1. PbAl2O4 (Ama2): PBEsol volume 14.2 Å³ per atom [expt.: volume = 14.14 Å³/atom (diffraction)]
2. Rb₂O₆IBr (R3m, #160): r2SCAN volume 18.5 Å³ per atom